| formula | symmetry | case | theory | result | experiment |
|---|---|---|---|---|---|
| Cr2 Cs4 O7 Rb2 | P2₁/c | - | PBE+U | total magnetic moment per atom 0.00 μ_B/atom | - |
| CdMgSeTe | P4/mmm | - | DFT (LDA) | calculated E_gap 0.00 eV | - |
| Cu1 Pt3 | P-6m2 | - | BLYP | density of states within about 0.2 eV of the Fermi energy 1.037 states/eV per atom; avg. Fermi velocity v_F 4.602 10⁵ m/s | - |
| Cd3 Ge1 In2 O8 | Cm | - | DFT (LDA) | formation energy -1.54 eV per atom | - |
| CdTiO₃ (cadmium titanate) | R3c | - | DFT-PBE | V/N 11.8 A^3/atom | CdTiO3 (Pna21): volume 11.03 Å³/atom (diffraction) |
| Si3Sb4 | P63/m | - | PET-OMAD-S (machine-learned potential) | formation energy 0.39 eV per atom | - |
| wurtzite magnesium selenide | - | - | GW (G0W0 from PBE) | calculated minimum direct band gap 4.026 eV | MgSe (zinc blende, F-43m): band gap 4.05 eV (300 K) |
| CaFCl | P4/nmm | +0.75% biaxial strain in the (001) plane | r2SCAN+D3(BJ) | V/N 16.9 A^3/atom | unstrained CaFCl (P4/nmm): volume 17.23 Å³/atom (diffraction) |